DFT results

PET-OMAD-S (machine-learned potential) run on hexagonal diamond Si (P6₃/mmc) finished: shear modulus (Hill average) = 49.81 GPa, Young's modulus (Hill average) = 125.1 GPa, elastic constant C11 = 157.7 GPa, elastic constant C12 = 57.96 GPa, elastic constant C13 = 37.96 GPa, elastic constant C33 = 186.2 GPa; vs experiment: Si (Fd-3m): shear modulus 66.5 GPa, Young's modulus 162 GPa
LAK run on AuPb₂Sn₂ (Ccc2) finished: density of states within about 0.2 eV of the Fermi level = 0.479 states/eV per atom
LDA run on 2H-CuAlO₂ (P6₃/mmc) finished: volume = 9.6 Å³/atom; vs experiment: volume 9.99 Å³/atom (diffraction)
SevenNet-0 (machine-learned potential) run on B2NP (P3m1) finished: bulk modulus = 237 GPa